Task: estimate the r2SCAN meta-GGA result for the magnesium lead tin selenide MgPb3Sn2Se6 (P3m1, trigonal).
Answer: theoretical direct band gap 0.303 eV

Q: What does PBEsol+SOC give for the manganese cadmium oxide MnCd3O4 (Pmmm, orthorhombic) (remark: not the ground state)?
A: The net magnetic moment μ is 0.61 μ_B/atom.

Q: What does PET-OMat-S+D3(BJ) (machine-learned potential) give for La2Al2Se3S (Cm)?
A: The polycrystalline shear wave velocity is 2.651 km s⁻¹ and the Debye temperature Θ_D from the average sound velocity is 306.2 K.

Task: estimate the HISS result for the titanium gallium silicide TiGaSi (Cmcm, orthorhombic).
Answer: theoretical band-gap energy 0.00 eV

Q: What does HSE06 hybrid DFT give for the Mg-Zn-Ga compound Mg6ZnGa (Pm-3, cubic)?
A: The average volume per atom is 20.6 Å³/atom.

Task: estimate the DFT (PBEsol) result for Cu2HgSe2Te2Zr (Fmm2, orthorhombic) (+1% biaxial strain in the (100) plane) (remark: without LO-TO splitting).
Answer: highest-frequency Γ mode without LO–TO splitting 253 cm^-1

Q: What does r2SCAN meta-GGA give for Y2Ni4Si2AsP (Amm2)?
A: The formation energy is -0.96 eV per atom.

Q: What does HSE06 hybrid DFT give for AsCMoTi (P-6m2, hexagonal)?
A: The theoretical band-gap energy is 0.00 eV.

Task: estimate the r2SCAN+rVV10 result for S3TeW2 (Imm2, orthorhombic).
Answer: CBM effective mass 0.41 m_e

Q: What does PET-OMAD-S (machine-learned potential) give for As2B3Sb (I-4m2, tetragonal) (-1% biaxial strain in the (001) plane)?
A: The average volume per atom is 14.8 Å³/atom.

Q: What does rVV10 give for PtTe2 (P-3m1) (remark: doubtful)?
A: The average band velocity magnitude at E_F is 5.023 10⁵ m/s.

Q: What does AM05 give for ScAuO2 (R-3m) (+2% biaxial strain in the (0001) plane)?
A: The average volume per atom is 14.1 Å³/atom.

Task: estimate the HSE06 hybrid DFT result for orthorhombic GePt.
Answer: average volume per atom 16.3 Å³/atom
When GePt (Pnma) is measured, the volume is 16.08 Å³/atom (diffraction).

Q: What does r2SCAN meta-GGA give for NOSb (Cc, monoclinic) (+0.5% biaxial strain in the (001) plane)?
A: The strain energy per atom is 0.088 meV/atom and the ⟨σ_∥⟩ (tension positive) is 0.149 GPa.

Q: What does HSE06 hybrid DFT give for the Sc-Ag-Cu-Sn compound ScAgCuSn (F-43m, cubic) (remark: without LO-TO splitting)?
A: The highest-frequency Γ mode without LO–TO splitting is 205 cm^-1.

Task: estimate the DFT-LDA result for the Nb-Ru compound Nb2Ru (I4/mmm, tetragonal) (remark: without LO-TO splitting).
Answer: highest-frequency Γ mode without LO–TO splitting 251 cm^-1

Task: estimate the PBEsol+SOC result for the platinum boride PtB (P63/mmc, hexagonal) (remark: without LO-TO splitting).
Answer: highest-frequency Γ mode without LO–TO splitting 682 cm^-1

Task: estimate the HSE06 hybrid DFT result for the Ta-Nb-Al compound TaNbAl4 (F-43m, cubic) (remark: doubtful: it includes the strain energy of another functional's geometry).
Answer: formation energy -0.27 eV per atom

Task: estimate the DFT (PBEsol) result for the Ca-Cu-Al compound Ca2CuAl7 (P4mm, tetragonal) (remark: without LO-TO splitting).
Answer: highest-frequency Γ mode without LO–TO splitting 404 cm^-1

Q: What does DFT (PBEsol) give for double perovskite Sr2AlTaO6 (Fm-3m)?
A: The average volume per atom is 11.7 Å³/atom.

Task: estimate the MACE-MPA-0 (machine-learned potential) result for Hg4STe4Zn (Cm, monoclinic).
Answer: formation energy -0.24 eV per atom

Task: estimate the r2SCAN meta-GGA result for In4SnGeS2 (I-4).
Answer: formation energy -0.33 eV per atom

Q: What does DFT (PBEsol) give for InAl3B2P6 (P3m1) (remark: without LO-TO splitting)?
A: The highest-frequency Γ mode without LO–TO splitting is 701 cm^-1.

Task: estimate the DFT (PBEsol) result for AsLa2Ni2P (P-6m2, hexagonal) (remark: without LO-TO splitting).
Answer: highest-frequency Γ mode without LO–TO splitting 284 cm^-1

Task: estimate the DFT (PBEsol) result for ZnInNO (Pmc21) (remark: doubtful: the gap is so narrow that the bands may be crossed or inverted).
Answer: theoretical direct band gap 0.142 eV

Q: What does r2SCAN meta-GGA give for HfZr3Ni2 (P4mm) (remark: without LO-TO splitting)?
A: The highest-frequency Γ mode without LO–TO splitting is 223 cm^-1.

Q: What does PBEsol+SOC give for the Co-Pt-Ni compound CoPtNi (Imm2, orthorhombic)?
A: The net magnetic moment μ is 0.90 μ_B/atom.

Task: estimate the r2SCAN meta-GGA result for Cu2SnS3 (Imm2).
Answer: unit-cell parameter a 3.876 Å, cell parameter along the b axis 11.49 Å, cell length c 5.383 Å, ρ 4.737 g cm⁻³, mean NN distance 2.318 Å and mean interatomic distance between tin and its 4 nearest neighbouring atoms 2.463 Å
Experiment gives Cu2SnS3 (cubic, F-43m) a density of 4.69 g/cm³ (X-ray density from lattice parameters).

Task: estimate the DFT (PBEsol) result for GeN4SiZn2 (Pm, monoclinic).
Answer: theoretical direct band gap 0.631 eV

Q: What does DFT (PBEsol) give for the hafnium vanadium selenide HfV2Se4 (Imma, orthorhombic)?
A: The formation energy is -0.75 eV per atom.

Q: What does DFT (PBEsol) give for MgCdPd3Si (R3m)?
A: The formation energy is -0.62 eV per atom.

Q: What does DFT (PBEsol) give for S4SeTeZn6 (P3m1, trigonal)?
A: The formation energy is -0.69 eV per atom.